Cs2Sn2IBrCl4 (P4/mmm), 1 + 1 superlattice / PET-MAD-S 1.6 (machine-learned potential) / volume 37.5 Å³ per atom
orthorhombic Mg3Sb2As2P2 (Cmm2, #35), 1/1 superlattice / rVV10 / volume 27.8 Å³ per atom
orthorhombic SiGe (Pmma, #51), 4/4 superlattice / GFN1-xTB (tight binding) / volume 23.0 Å³ per atom
trigonal GaBPSb (P3m1, #156) / PET-MAD-S 1.6 (machine-learned potential) / volume 19.2 Å³ per atom
TaSb2 (C2/m) / DFT-PBEsol / volume 22.1 Å³ per atom
orthorhombic FeMoCo3Pt3 (Pmm2, #25), 2/2 superlattice / EAM (force field) / volume 13.0 Å³ per atom
hexagonal Nb2CN (P-6m2, #187), 3/3 superlattice / MACE-MPA-0 (machine-learned potential) / volume 11.3 Å³ per atom
trigonal ScInO3 (P-3m1, #164), 2/2 superlattice / DFT-PBEsol / volume 11.6 Å³ per atom
face-centered cubic iridium / DFT-PBE / volume 14.5 Å³ per atom [expt.: volume 14.15 Å³/atom (diffraction)]
tetragonal In2GaAs3 (I-4m2, #119) / DFT-PBE / volume 27.6 Å³ per atom
orthorhombic NbMoNi6 (Pmm2, #25), 1/1 superlattice / PW91 / volume 12.1 Å³ per atom
orthorhombic InGaAl2N4 (P2221, #17), 2/2 superlattice / DFT-PBE / volume 12.1 Å³ per atom